DFT results

r²SCAN+rVV10 gives C7H6N2S2 (P21/c) a calculated least direct gap of 2.93 eV.
r²SCAN+rVV10 gives C16H14CaO8 (C2/c) a calculated least direct gap of 3.17 eV.
HSE predicts that KGaF4 (potassium tetrafluorogallate) (Cmcm) has a calculated least direct gap of 8.19 eV and a calculated band gap with spin-orbit coupling of 7.96 eV.
GW (G0W0 from r²SCAN) predicts that AgZn2GaS4 (I-42m) has a calculated least direct gap of 2.93 eV, a quasiparticle weight at valence top of 0.77, a quasiparticle weight at conduction bottom of 0.81, a calculated band gap with spin-orbit coupling of 2.92 eV and a calculated least direct gap with spin-orbit coupling of 2.92 eV.
HSE predicts that CuZnSi4O10 (P4/ncc) has a calculated least direct gap of 4.37 eV.
HSE gives K3Mn2InCl9 (P-3m1) a calculated least direct gap of 0.79 eV.
HSE predicts that Ca5Si2Te2 (Cmce) has a calculated least direct gap of 1.63 eV, a calculated band gap with spin-orbit coupling of 1.46 eV and a calculated least direct gap with spin-orbit coupling of 1.63 eV.
r²SCAN+rVV10 predicts that Cs3La2YTe6 (C2/m) has a calculated least direct gap of 2.16 eV and a calculated band gap with spin-orbit coupling of 1.53 eV.
HSE predicts that CsErVBr6 (P312) (remark: 4f levels left out) has a calculated least direct gap of 4.25 eV.
r²SCAN+rVV10 predicts that C17H12Br2N4O2S (P-1) has a calculated least direct gap of 3.01 eV.
r²SCAN+rVV10 gives MgCd2MnTe4 (Pmm2) a calculated least direct gap of 1.93 eV and a calculated band gap with spin-orbit coupling of 1.73 eV.
r²SCAN+rVV10 predicts that CsLi2ICl2 (P21/m) has a calculated least direct gap of 5.45 eV and a calculated band gap with spin-orbit coupling of 5.26 eV.
HSE predicts that LiMn3S6 (C2/m) has a calculated least direct gap of 0.71 eV.
HSE predicts that LiCu2UCl8 (P-1) has a calculated least direct gap of 1.58 eV.
GW (G0W0 from r²SCAN) predicts that AgTa(PO4)2 (C2/m) has a calculated least direct gap of 5.25 eV, a quasiparticle weight at valence top of 0.79, a quasiparticle weight at conduction bottom of 0.81, a calculated band gap with spin-orbit coupling of 5.11 eV and a calculated least direct gap with spin-orbit coupling of 5.12 eV.
HSE predicts that C13H12N4O3S (P21/m) has a calculated least direct gap of 2.52 eV and a calculated band gap with spin-orbit coupling of 2.50 eV.
HSE predicts that Sr2TbPaO6 (P21/c) (remark: 4f levels left out) has a calculated least direct gap of 5.54 eV, a calculated band gap with spin-orbit coupling of 5.09 eV and a calculated least direct gap with spin-orbit coupling of 5.19 eV.
HSE predicts that Ca2Cu2HfS5 (C2/m) has a calculated least direct gap of 1.26 eV, a calculated band gap with spin-orbit coupling of 1.03 eV and a calculated least direct gap with spin-orbit coupling of 1.26 eV.
HSE predicts that C14H10MnN6O4 (Cc) has a calculated least direct gap of 3.61 eV.
r²SCAN+rVV10 predicts that In2Ge3Br8 (C2/m) has a calculated least direct gap of 2.10 eV.
r²SCAN+rVV10 gives NaPb2CeTe4 (P2/m) a calculated least direct gap of 0.94 eV and a calculated band gap with spin-orbit coupling of 0.65 eV.
HSE gives Ba2Zr2Si3O12 (P213) a calculated least direct gap of 6.15 eV and a calculated band gap with spin-orbit coupling of 6.14 eV.
HSE gives ScI2 (P63mc) a calculated least direct gap of 1.10 eV.
HSE predicts that YbLu2Po4 (P2/m) has a calculated least direct gap of 0.74 eV and a calculated band gap with spin-orbit coupling of 0.00 eV.
HSE predicts that Rb7NbAs4 (Pmn21) has a calculated least direct gap of 1.66 eV and a calculated band gap with spin-orbit coupling of 1.58 eV. When it is measured, the band gap is 1.8 eV.
HSE predicts that C8H7NS (P21) has a calculated least direct gap of 4.59 eV and a calculated band gap with spin-orbit coupling of 4.49 eV.
HSE predicts that LiHg2GaS4 (I-42m) has a calculated least direct gap of 1.98 eV, a calculated band gap with spin-orbit coupling of 1.96 eV and a calculated least direct gap with spin-orbit coupling of 1.96 eV.
HSE predicts that K3HoBi2Se6 (C2/m) (remark: 4f levels left out) has a calculated least direct gap of 2.55 eV.
HSE predicts that Ba3Al2F12 (Pnnm) has a calculated least direct gap of 9.22 eV and a calculated band gap with spin-orbit coupling of 9.22 eV.
HSE predicts that Ca6ThTe8 (Fm-3m) has a calculated least direct gap of 2.12 eV, a calculated band gap with spin-orbit coupling of 1.80 eV and a calculated least direct gap with spin-orbit coupling of 1.80 eV.
HSE predicts that HgCd4Cl8 (C2/m) has a calculated least direct gap of 3.37 eV, a calculated band gap with spin-orbit coupling of 2.21 eV and a calculated least direct gap with spin-orbit coupling of 3.37 eV.
HSE gives RaGdCl5 (C2/c) a calculated least direct gap of 5.27 eV and a calculated band gap with spin-orbit coupling of 5.09 eV.